Simulation summary

ZrRuP in Pnma, As substituting for P, 12.5% As by DFT (PBE) → density of states within about 0.4 eV of the Fermi level 0.554 states/eV per atom
FeB in Cmcm, (001) surface, 5.9 Å film by DFT (PBE) → density of states within about 0.2 eV of the Fermi level 0.780 states/eV per atom, spin polarisation near the Fermi level -50.51 %, largest spin moment on one atom 1.778 μB
sulvanite-type Cu3TaS4 in P-43m, As substituting for S, 1 in 16 by DFT (PBE) → substitution energy 1.93 eV
ZrNbC$_{2}$ in R$\bar{3}$m, zirconium-site scandium (Sc$_{Zr}$), doped with 25% scandium by r2SCAN meta-GGA → lattice constant a 3.231 Å, lattice constant c 15.94 Å, mean distance from the doped site to its 6 nearest neighbours 2.331 Å, change in volume per atom -0.611 %
SrCaGe in Pnma, (100) face, film 8.2 angstroms in thickness by DFT (PBE) → surface energy 0.62 J/m2
Zn2SeTe in R3m, neutral Zn-on-Se antisite, 28-atom cell by DFT (PBEsol) → mean outward shift of the defect site's first shell of neighbours 0.039 Å, largest shift of a host atom 0.120 Å
Zn4SSeTe2 in P3m1 by SevenNet-l3i5 (machine-learned potential) → formation energy -0.57 eV/atom
D022 Ni$_{3}$Nb by DFT (PBE) → formation energy -0.30 eV/atom [expt.: Ni3Nb (Pmmn): formation enthalpy -130 kJ/mol (give or take 0.049, by calorimetry)]